Simulation summary

1. MnFePd₃Ni₃ in P4mm, tetragonal: DFT (PBE) formation energy from the elements -0.1 eV per atom
2. ordered ZnS₀.₅Se₀.₅ in P4̄m2, tetragonal, (110)-plane biaxial strain: +1.5%, cell clamped out of plane: PBE+D3(BJ) computed smallest valence-to-conduction band gap at the same k-point 1.486 eV
3. Cu in Fm-3m: DFT (PBE) volume 12 Å³ per atom [observed: volume 11.50 Å³/atom (diffraction)]
4. ordered NbAs₀.₂₅P₀.₇₅ in C2, monoclinic: PET-MAD-S 1.6 (machine-learned potential) volume 16 Å³ per atom
5. TlInBi2F8 in Cm, +1% uniaxial strain along [100]: HSE06@PBE computed energy band gap 4.3 eV
6. TaVSi₄ in P2, monoclinic, biaxial ε_∥ = +2%, (001) plane: DFT-LDA DOS within ~0.4 eV of E_F 0.401 states/eV per atom, mean in-plane stress σ_∥ (positive = tensile) 8.858 GPa
7. Ga₂YB₃As₆ in P3m1, trigonal, lattice parameters set to Ga₂InB₃As₆ values: rev-vdW-DF2 DOS within ~0.4 eV of E_F 0.506 states/eV per atom
8. trinickel aluminide in Fm3̄m, cubic: DFT (PBEsol) DOS within ~0.2 eV of E_F 0.708 states/eV per atom, avg. Fermi velocity v_F 3.118 10⁵ m/s
9. PtPd₃Ge₂Si₂ in Pm, monoclinic, strained +2.25% in shear between [010] and [001]: revTPSS DOS within ~0.2 eV of E_F 0.250 states/eV per atom
10. monoclinic NiP2 in C2/c: DFT (PBE) volume 15 Å³ per atom [observed: volume 14.59 Å³/atom (diffraction)]
11. 2H-tin disulfide, biaxial ε_∥ = +1%, (0001) plane: PBEsol+D3 strain energy 1.876 meV/atom, mean in-plane stress σ_∥ (positive = tensile) 1.472 GPa
12. Pb4SSe3 in R-3m, -1% uniaxial strain along [11-20]: SevenNet-0 (machine-learned potential) volume 29 Å³ per atom
13. FeCoAs₂ in Pmn2₁, orthorhombic, biaxial ε_∥ = -1.2%, (001) plane: DFT (PBE) (remark: doubtful) DOS within ~0.2 eV of E_F 0.332 states/eV per atom
14. Sn₃CuO₄ in R3m, rhombohedral, under 1 GPa: rev-vdW-DF2 max. atomic spin moment m_s 0.408 μB
15. GaAlNP in Cm, monoclinic: MACE-MPA-0 (machine-learned potential) bulk modulus B 105 GPa
16. Ga₃AlP₂Bi₂ in Amm2, orthorhombic: revPBE volume 27 Å³ per atom